Simulation summary

AlFeMnW (F-43m), +1% isotropic strain within the (001) plane | DFT (PBEsol) | lowest optical phonon at the zone centre (negative if imaginary): 178.3 cm⁻¹
yttrium oxyselenide (Y2O2Se) (P-3m1) | hybrid DFT (HSE06) | computed smallest direct gap: 3.402 eV
ordered Hg0.25Cd0.75S (P-4m2) | HSE06@PBE | computed smallest direct gap: 1.567 eV
Mg2Rh3In (Cmmm), -2.25% uniaxial strain along [100], other dimensions held | hybrid DFT (HSE06) (remark: without LO-TO splitting) | highest zone-center phonon: 324 cm-1
SnSc2Se4 (C2/m) | HISS | volume: 26.5 Å³/atom
Sn2Pb3S5 (R-3m) | MS-B86bl (remark: doubtful: it includes the strain energy of another functional's geometry) | formation energy: -0.37 eV/atom
scheelite-type CaMoO4 (I41/a), +1% biaxial strain in the (110) plane, other dimensions held | hybrid DFT (HSE06) (remark: without LO-TO splitting) | highest zone-center phonon: 923 cm-1 [observed: unstrained CaMoO4 (I41/a): highest zone-centre phonon = 877 cm⁻¹ (Raman spectroscopy)]
CdScAsS (R3m) | hybrid DFT (HSE06) | volume: 27.0 Å³/atom
NiGaO3 (P63/mmc), +1% biaxial strain in the (11-20) plane | r2SCAN+SOC | density of states within about 0.2 eV of the Fermi level: 0.239 states/eV per atom | largest spin moment on one atom: 0.999 μB | largest orbital moment on one atom, in size: 0.047 μB
ZnCsSb (P-6m2) | DFT (PBEsol) | lowest optical phonon at the zone centre (negative if imaginary): 54.96 cm⁻¹
NaBrF2 (P6_3/mmc), under an applied pressure of 4 GPa | DFT (PBEsol) | computed smallest direct gap: 1.172 eV
ordered HgGaSe1.5Te0.5 (R3m), with the lattice vectors of In2Ga2Se3Te | optB86b-vdW | density of states within about 0.2 eV of the Fermi level: 0.415 states/eV per atom
GaSr3O (Pm-3m) | DFT-LDA | Poisson's ratio (Hill average): 0.256 | longitudinal speed of sound in a polycrystal: 4.346 km/s | transverse speed of sound in a polycrystal: 2.490 km/s | elastic Debye temperature: 281.3 K
Co4HfV3 (Im-3m) | DFT (PBEsol) | density of states within about 0.4 eV of the Fermi level: 1.168 states/eV per atom | spin polarisation near the Fermi level: 49.63 % | shear modulus (Hill average): 65.07 GPa | Young's modulus (Hill average): 176.6 GPa | highest zone-centre vibration of the computed cell: 272.5 cm⁻¹ | largest spin moment on one atom: 1.091 μB
Ir3Au (Cmmm) | TM | volume: 14.7 Å³/atom
silver aluminum diselenide (AgAlSe2) (P-4m2), +1.5% isotropic strain within the (001) plane | PET-OMAD-S (machine-learned potential) | mean lattice thermal conductivity at 300 K: 2.093 W/(m K) | lattice thermal conductivity across the c axis at 300 K: 2.436 W/(m K) | lattice thermal conductivity along the c axis at 300 K: 1.406 W/(m K) | mean lattice thermal conductivity at 300 K with a single isotope of each element: 2.106 W/(m K)